Simulation summary

- SrCd2Br5Cl (Cm): PBEsol minimum optical phonon frequency ω_min at the Γ point (imaginary modes negative) 25.78 cm^-1, ⟨ε_∞⟩ 3.500, long-wavelength index of refraction (isotropic average) 1.871
- CaGa3Al (I4mm): r2SCAN ρ_calc 4.545 g/cm^3, ⟨d_NN⟩ 2.686 angstrom, cell length a 4.342 angstrom, cell length c 10.71 angstrom, average Ca-site bond length (16 nearest neighbors) 3.380 angstrom
- Mg4YSc3Ir2 (Amm2), biaxially strained by -1.5% in the (010) plane: PBEsol electronic density of states near the Fermi level (within about 0.2 eV) 0.534 states/eV per atom, E_strained − E_unstrained 2.174 meV per atom, average of the two in-plane principal stresses (tension taken as positive) -1.154 GPa
- AgInSeTe (Cc): HSE06 formation energy per atom -0.48 eV atom⁻¹
- Sr3CdIn2 (P4/mmm): r2SCAN ρ_calc 5.019 g/cm^3, ⟨d_NN⟩ 3.510 angstrom, cell length a 4.036 angstrom, cell length c 12.29 angstrom, average Cd-site bond length (14 nearest neighbors) 3.742 angstrom
- tripotassium orthovanadate (I-42m), biaxially strained by +2% in the (001) plane: PET-OMat-S (machine-learned potential) volume per atom 21.1 Å3/atom [expt.: unstrained K3VO4 (I-42m): volume 17.82 Å³/atom (diffraction)]
- Zr3Cu3SiGe2 (P-62m): r2SCAN resistivity ρ at 300 K 111.2 μΩ cm
- ordered Ba0.25Sr0.75C2 (C2): LDA (remark: doubtful: the cell isn't fully relaxed) formation energy per atom 0.17 eV atom⁻¹
- MoCuAl (P4/nmm): PBEsol calculated electronic band gap 0.00 eV
- Ba2CuNiO4 (C2/m): HSE06 minimum optical phonon frequency ω_min at the Γ point (imaginary modes negative) 25.23 cm^-1
- ZrAuCd4 (P6/mmm): PET-OMAD-S (machine-learned potential) minimum optical phonon frequency ω_min at the Γ point (imaginary modes negative) -31.86 cm^-1
- wurtzite-stannite MgCu2SiS4, biaxially strained by +0.5% in the (001) plane: PBEsol calculated lowest direct bandgap 1.703 eV [expt.: unstrained MgCu2SiS4 (Pmn21): band gap 3.2 eV (powder, UV/Vis/NIR diffuse reflectance)]
- V2MoRu (P4/mmm): r²SCAN+SOC formation energy per atom -0.31 eV atom⁻¹
- ZrAlSe (P4/nmm), constrained to the ZrGaSe lattice: HISS calculated electronic band gap 0.00 eV
- TiGeO4 (Cmmm): mBEEF energy relative to the I-4m2 phase -19.66 meV per atom
- Ag2SnGeCl6 (R3): SevenNet-0 (machine-learned potential) C11 14.47 GPa, C12 13.82 GPa, C13 6.42 GPa, C33 12.33 GPa, C44 0.86 GPa